At the MACE-MPA-0+D3(BJ) (machine-learned potential) level, LiK2Sb [F-43m] (remark: without LO-TO splitting) shows a top optical phonon of 234 cm⁻¹.

At the GGA-PBEsol level, Li2O [Fm-3m] (+1.6% biaxial strain parallel to (110)) shows a static permittivity of 7.9. Experiment gives unstrained Li2O (Fm-3m) a static permittivity of 8.8 (polycrystal, 298 K).

According to r2SCAN meta-GGA, Ga3AgBa [I4mm] (+2.4% biaxial strain in (001), no Poisson relaxation) (remark: without LO-TO splitting) has a top optical phonon of 153 cm⁻¹.

At the r²SCAN+rVV10 level, Mg3CaO2S2 [C2] shows a mean electron mass of 0.31 electron masses.

At the GGA-PBEsol level, Sn4CuZn3Sc4 [Imm2] shows a volume of 19.0 Å³ per atom.

At the GAM level, LuScHfC2 [Imm2] shows a volume of 16.2 Å³ per atom.

According to MACE-MPA-0 (machine-learned potential), ScPt2Zn [I4/mmm] (-2.25% uniaxial strain along [100], other dimensions held) has a lowest optical phonon at the zone centre (negative if imaginary) of 95.67 cm⁻¹.

At the rev-vdW-DF2 level, ScRbS2 [P63/mmc] (remark: without LO-TO splitting) shows a top optical phonon of 371 cm⁻¹.

According to GGA-PBEsol, Y2CaTe3 [P-3m1] has a resistivity times mean free path, ρλ (in the basal plane) of 20.44 10⁻¹⁶ Ω m², a resistivity times mean free path, ρλ (along c) of 76.97 10⁻¹⁶ Ω m², a Poisson's ratio (Hill average) of 0.312, a longitudinal speed of sound in a polycrystal of 3.924 km/s, a transverse speed of sound in a polycrystal of 2.050 km/s and an elastic Debye temperature of 222.4 K.

At the r²SCAN+rVV10 level, GaCd2PN4 [Pmn21] (remark: doubtful: it includes the strain energy of another functional's geometry) shows an energy of formation of -0.40 eV per atom.

At the r2SCAN meta-GGA level, Al2CdS4 [P-42m] shows a static permittivity of 7.6.

According to PET-OMAD-S (machine-learned potential), Zn4Mg2SeTe5 [P3m1] (remark: without LO-TO splitting) has a top optical phonon of 292 cm⁻¹.

According to r2SCAN meta-GGA, Sc2TiSiC [P4/mmm] has a lowest optical phonon at the zone centre (negative if imaginary) of 125.1 cm⁻¹.

At the r2SCAN meta-GGA level, YIn2Sc2N5 [R3m] shows a density of 6.350 g/cm³, a mean distance to the nearest neighbour of 2.300 Å, a lattice constant a of 3.305 Å, a lattice constant c of 39.68 Å and a mean distance from the Y site to its 6 nearest neighbours of 2.376 Å.

At the MEAM (force field) level, CoPt3 [C2/m] (+2.4% biaxial strain in the (001) plane) shows a volume of 14.6 Å³ per atom. Measurements on unstrained CoPt3 (Pm-3m) find a volume of 14.06 Å³/atom (diffraction).

According to GGA-PBEsol, Nb2Si3C5 [P3m1] (remark: without LO-TO splitting) has a top optical phonon of 787 cm⁻¹.

At the PET-MAD-S 1.6 (machine-learned potential) level, TiNbWAl [P4mm] (at 2.5 GPa) shows a lowest optical phonon at the zone centre (negative if imaginary) of 149.8 cm⁻¹.

According to HSE06 hybrid DFT, PtRbF6 [R-3m] (remark: doubtful: the cell's symmetry or starting geometry may have kept it from a lower structure) has a density of states within about 0.2 eV of the Fermi level of 0.837 states/eV per atom.

According to ωB97X, Al2Mg2Te4Se [P-3m1] ([1-100] axis strained uniaxially by +1%) has a calculated band gap of 5.72 eV.

At the HISS level, LaAg2Ca [Fm-3m] shows a volume of 27.4 Å³ per atom.

According to PET-OMat-S (machine-learned potential), Au5Mn [P-62m] has an energy of formation of -0.07 eV per atom.

According to GGA-PBEsol, In2Se [R-3m] has a lowest optical phonon at the zone centre (negative if imaginary) of 50.27 cm⁻¹.

According to GGA-PBEsol, Bi2NbTa [Pmm2] (+2% biaxial strain parallel to (010)) (remark: doubtful: it relaxed to a cell whose proportions differ from the given one's by over 8%) has an energy relative to the unstrained cell of 4.992 meV/atom and a mean in-plane stress, positive in tension of 1.641 GPa.

According to AM05, hexagonal TiB2 has a volume of 8.4 Å³ per atom. Experiment gives TiB2 (P6/mmm) a volume of 8.55 Å³/atom (diffraction).